* Li2BeF4 (Pmn21): r2SCAN meta-GGA optical dielectric constant calculated with r2SCAN 1.82
* Cd3GaSb3 (Cc, monoclinic): r²SCAN+rVV10 volume 29.6 Å3/atom
* BaCr(BO3)(CO3) (R3c, rhombohedral): DFT (PBE) heat of formation -2.18 eV per atom
* TaVF7 (R3, rhombohedral): r²SCAN+U (remark: the magnetic order is undecided) largest atomic magnetic moment 2.26 μB, μ0M 0.29 T, min(E_non-FM) − EFM 0.0 meV per magnetic atom
* LuCuSi (P-6m2, hexagonal): r2SCAN meta-GGA shear modulus μ 53 GPa, Young's modulus 133 GPa
* NbSb (Cmcm): r2SCAN meta-GGA largest atomic magnetic moment 1.02 μB, μ0M 0.00 T, absolute value of the spin polarization at EF 0.0 %, min(E_non-FM) − EFM -87 meV per magnetic atom
* Ba2ZnS3 (Cmcm, orthorhombic): HSEsol calculated Eg^dir 3.02 eV, theoretical density 4.27 g cm⁻³, decomposition energy ΔEd (compound minus competing phases) 72 meV/atom; vs measured: Ba2ZnS3 (Pnma): band gap = 3.18 eV (powder, optical absorption spectrum); Ba2ZnS3 (orthorhombic, Pnma): density = 4.5 g/cm³ (experimental)
* LuThPt2 (Pmmn, orthorhombic): DFT-LDA calculated E_gap 0.00 eV